Calculated properties

Calculations on Pd2PoTe (P-6m2) with DFT (PBEsol) yield a net magnetic moment μ of 0.0 Bohr magnetons per atom.
With DFT (r2SCAN), we obtain for NaAlO2 (I-42d) a volume of 12 Å³/atom.
With DFT (r2SCAN), we obtain for Cu3Bi2AgO7 (P2/m) a bulk modulus B0 of 106 GPa.
With hybrid DFT (HSE06), we obtain for SiSe2 (I-42d) a volume of 27 Å³/atom. In experiments on SiSe2 (Ibam), the volume is 28.28 Å³/atom (diffraction).
Calculations on SrPtGe (P213) with DFT (r2SCAN) yield a shear modulus of 22 GPa and a modulus of elasticity of 61 GPa.
With DFT (r2SCAN), we obtain for HfEr2SeS4 (Pnma) a ρ of 7.32 g/cm^3 and an energy relative to competing phases of 24 meV/atom.
Calculations on Th3P4-type Th3Sb4 (temperature: 300) with derived from AMSET without the carriers' screening of phonons (r2SCAN's bands fitted to HSE06's, with spin-orbit coupling), and from the phonons' Boltzmann equation (r2SCAN) yield an n-type zT_max at 600 K with κ_lat extrapolated from 300 K of 0.41.
Calculations on the (110) surface of BeAs2 (C2/c) with DFT (r2SCAN) yield an E_surf of 0.9 J m-2.
With hybrid DFT (HSE06), we obtain for Ga2ZnGeN4 (Pmn21) a volume of 11 Å³/atom.
Calculations on Ir5CsS8 (C2/m) with DFT (r2SCAN) yield a net magnetic moment μ of 0.0 Bohr magnetons per atom.
With DFT (r2SCAN), we obtain for Nb3YO6 (R32) a bulk modulus B0 of 170 GPa.
With Boltzmann equation in the hybrid HSE06, we obtain for zinc-blende MgSe (F-43m) (temperature: 300) a direction-averaged lattice thermal conductivity κ_lat at 300 K from the HSE06 phonon BTE of 25.59 W/mK, a lattice thermal conductivity along the least conductive direction at 300 K (BTE, HSE06) of 25.59 W/mK, a lattice thermal conductivity anisotropy ratio κ_max/κ_min at 300 K (BTE, HSE06) of 1.00, an average phonon linewidth-to-frequency ratio at 300 K from the Boltzmann transport equation with HSE06 of 0.78 % and an off-diagonal share of the lattice thermal conductivity at 300 K in an HSE06 BTE calculation of 0.67 %.